According to PET-OMAD-S (machine-learned potential), Nb6 V1 (R-3) has a bulk modulus of 148 GPa.
At the vdW-DF-C09 level, Br2 Ge1 La2 (P-3m1) (at the lattice parameters of La2SiBr2) shows a bulk modulus of 33 GPa.
According to MVS, CsHgTlCl6 (P312) (+1% uniaxial strain along [11-20]) has an electron effective mass of 1.12 electron masses.
At the MS-B86bl level, O4 Pt1 Sn1 (P2/m) (remark: doubtful: the gap is so narrow that the bands may be inverted) shows an electron effective mass of 1.70 electron masses.
According to GGA-PBEsol, Al4 Co1 Ir2 (P4/mmm) has a transverse speed of sound in a polycrystal of 2.688 km/s and an elastic Debye temperature of 370.6 K.
According to HSE12s, Cu1 Si1 Ta1 (P63/mmc) has an elastic constant C33 of 255.4 GPa, an elastic constant C44 of 135.4 GPa, a Poisson's ratio (Hill average) of 0.281, a longitudinal speed of sound in a polycrystal of 5.630 km/s, a transverse speed of sound in a polycrystal of 3.105 km/s and an elastic Debye temperature of 426.6 K.
At the LDA (VWN) level, As3 P1 Pu4 (Pm-3m) shows a density of states within about 0.2 eV of the Fermi level of 3.781 states/eV per atom, a spin polarisation near the Fermi level of 97.35 % and a largest spin moment on one atom of 4.703 μB.
According to optB88-vdW, Sb1 Zr5 (Cmmm) (remark: doubtful: it includes the strain energy of another functional's geometry) has a formation energy of -0.2 eV per atom.
According to rev-vdW-DF2, As1 Au1 S1 (Pca21) (-1.5% (001) biaxial strain) (remark: doubtful: the gap is so narrow that the bands may be crossed or inverted) has a theoretical smallest direct gap of 0.526 eV.
According to DFT-LDA, Au1 Ga1 S1 Se1 (P3m1) has a theoretical band gap of 0.0 eV.
At the r2SCAN-L level, H4 Pt1 Sr1 (Immm) shows a volume of 12 Å³ per atom.
At the MGGAC level, Al4 Fe1 Mn3 (P4/mmm) (-4.5% [001] uniaxial strain, lateral dimensions fixed) shows a density of states within about 0.2 eV of the Fermi level of 0.671 states/eV per atom, a spin polarisation near the Fermi level of -31.16 % and a largest spin moment on one atom of 2.987 μB.
According to SevenNet-0 (machine-learned potential), Fe6 Ge1 Mn1 (P-6m2) (under uniaxial strain of +3.6% in the [11-20] direction) has an energy relative to the unstrained cell of -12.61 meV/atom and a uniaxial stress, positive in tension of 0.890 GPa.
According to r2SCANh, Al1 As1 In5 P5 (P3m1) has a theoretical smallest direct gap of 1.399 eV.
As measured, unstrained Na2NiCrF7 (Imma) has a volume of 12.37 Å³/atom (diffraction). According to r²SCAN, weberite Na2NiCrF7 (-0.5% (001) biaxial strain) has a volume of 12 Å³ per atom.
At the r²SCAN level, HfZrTa2NbC5 (Imm2) (-3% biaxial strain in the (001) plane) shows a longest distance from Ta to its first shell of neighbours of 2.241 Å and a strain normal to the (001) plane of 1.774 %.
At the PBE+U level, LiYCr2O6 (Pmn21) shows a largest spin moment on one atom of 2.190 μB.
At the PET-OMat-S+D3(BJ) (machine-learned potential) level, C8H8Fe2N8O4S2 (P-1) (remark: doubtful: a label or description may not fit the structure that was computed) shows a lowest optical phonon at the zone centre (negative if imaginary) of -114.2 cm⁻¹.
According to GGA-PBEsol, CdMnSSe (Pmm2) (on the lattice of CdZnSSe) has a density of states within about 0.2 eV of the Fermi level of 0.165 states/eV per atom, a spin polarisation near the Fermi level of 23.01 % and a largest spin moment on one atom of 4.221 μB.
According to r2SCAN+rVV10, Ge1 Pd3 (P63/mmc) has a formation energy of -0.3 eV per atom.
Measurements on Cu1 F6 Pt1 (P-1) at ambient pressure find a volume of 12.28 Å³/atom (diffraction). According to GGA-PBEsol, Cu1 F6 Pt1 (R-3) (under 4 GPa) has a volume of 11 Å³ per atom.
At the evGW0@r2SCAN level, K2HgSe2 (C2/m) shows a theoretical smallest direct gap of 3.882 eV.
At the r²SCAN level, CaNi2GeSi (P4/nmm) (on the lattice of CaPt2GeSi) shows a bulk modulus of 48 GPa.
Measurements on Cu3Sb (phase not stated) find a formation enthalpy of -2.5 kcal/mol (298 K). At the PET-OMAD-S (machine-learned potential) level, tricopper antimonide (P63/mmc) shows a formation energy of 0.1 eV per atom.
According to GGA-PBEsol, Na4 Ni1 Pt1 Se4 (Cm) has a formation energy of -0.7 eV per atom.
In experiments on unstrained ZnO (P63mc), the volume is 11.80 Å³/atom (diffraction). At the r²SCAN level, zinc oxide (R3m) (-1% (10-10) biaxial strain) shows a volume of 12 Å³ per atom.
According to SG4, BaLaN (P4/nmm) has a formation energy of -0.7 eV per atom.
At the LC-ωPBE level, BaCa3Ge4O12 (Pm) (-1.2% biaxial strain in the (100) plane) shows a theoretical band gap of 8.8 eV.
At the OFR2 level, Hf1 Pt1 Rh1 Zn1 (I-4m2) shows a formation energy of -0.9 eV per atom.
At the r2SCAN+rVV10 level, Ge1 Pd1 Se4 (P2/m) (+2% (100) biaxial strain) shows a density of states within about 0.2 eV of the Fermi level of 0.180 states/eV per atom.
According to MACE-MPA-0 (machine-learned potential), O5 S1 Sc2 (P1) (under 5 GPa) has a volume of 12 Å³ per atom.
At the r²SCAN level, Ag5 Se1 Te2 (C2/c) ((001)-plane biaxial strain: +2.4%, cell clamped out of plane) (remark: doubtful: the average over energy may be far from the value at the Fermi level itself, and can even change the other way) shows a density of states within about 0.4 eV of the Fermi level of 0.407 states/eV per atom.